Computed values

## Co3PdH [Pm-3m, #221]
PBE results
mean atomic volume: 10 Å^3/atom

## CeCrOsO6 [P-31c, #163]
r2SCAN+U results
mean atomic volume: 12 Å^3/atom

## TlAuI2 [C2/m, #12]
HSE06 results
mean atomic volume: 46 Å^3/atom

## RbGaSe2 [C2/c, #15]
r2SCAN results
mean atomic volume: 30 Å^3/atom

## FeO [I41/acd, #142]
r2SCAN+U results
mean atomic volume: 12 Å^3/atom
expt.: FeO (R-3m): volume = 10.05 Å³/atom (10 K, diffraction)

## LaSc(BO3)2 [R-3c]
PBE results
mean atomic volume: 12 Å^3/atom

## RbAuF4 [I4/mcm, #140]
PBE results
mean atomic volume: 21 Å^3/atom
expt.: volume = 18.86 Å³/atom (diffraction)

## Ti5AlSn3 [P63/mcm, #193]
r2SCAN results
mean atomic volume: 18 Å^3/atom

## KBiSe2 [R-3m, #166]
PBE results
mean atomic volume: 31 Å^3/atom
expt.: volume = 30.22 Å³/atom (298 K, diffraction)

## Hf2FeSi2 [Immm, #71]
r2SCAN results
mean atomic volume: 16 Å^3/atom

## LiFeSiO4 [Pc, #7]
r2SCAN+U results
mean atomic volume: 12 Å^3/atom

## CoF2·2H2O [Imm2, #44]
r2SCAN+U+rVV10 results
mean atomic volume: 8 Å^3/atom

## Li6TaNbO8 [P2, #3]
r2SCAN results
mean atomic volume: 9 Å^3/atom

## Ni3O2(PO4) [P-3m1, #164]
PBE results
mean atomic volume: 10 Å^3/atom

## NaScF4 [P1, #1]
r2SCAN results
mean atomic volume: 11 Å^3/atom
expt.: NaScF4 (P31): volume = 12.50 Å³/atom (293 K, diffraction)

## SrCrHO2 [P4/mmm]
PBE results
mean atomic volume: 11 Å^3/atom

## Al(OH)3 [Cm, #8]
r2SCAN+rVV10 results
mean atomic volume: 7 Å^3/atom
expt.: Al(OH)3 (P21/c): volume = 7.39 Å³/atom (diffraction)

## KAlTiO4 [I-4, #82]
r2SCAN results
mean atomic volume: 17 Å^3/atom

## Tl2TiO2F2 [I4/mmm, #139]
HSE06 results
mean atomic volume: 18 Å^3/atom

## Gd2Rh3Ir [R-3m, #166]
r2SCAN results
mean atomic volume: 18 Å^3/atom

## double perovskite Ca2CrWO6
PBE results
mean atomic volume: 11 Å^3/atom

## La2Ga2I [P63/mmc, #194]
PBE results
mean atomic volume: 29 Å^3/atom

## SrCaSc2O5 [C2/m, #12]
PBE results
mean atomic volume: 13 Å^3/atom

## MnSb2O6 [P321]
r2SCAN+U results
mean atomic volume: 12 Å^3/atom
expt.: volume = 11.75 Å³/atom (diffraction)

## CeOsIr [Imma]
r2SCAN results
mean atomic volume: 18 Å^3/atom

## NiHfF6 [R-3, #148]
r2SCAN+U results
mean atomic volume: 14 Å^3/atom

## ScIr2B [Fd-3m, #227], without spin polarization
r2SCAN results
mean atomic volume: 15 Å^3/atom

## LiTaN2 [R-3m, #166]
PBE results
mean atomic volume: 11 Å^3/atom

## Li2ZnGe3 [P63mc, #186]
PBE results
mean atomic volume: 18 Å^3/atom

## BaCu2As2 [I4/mmm, #139]
LDA results
mean atomic volume: 19 Å^3/atom

## Ru2TaSi [I4/mmm]
PBE results
mean atomic volume: 14 Å^3/atom

## CuPt-ordered InGaSb2
r2SCAN+rVV10 results
mean atomic volume: 32 Å^3/atom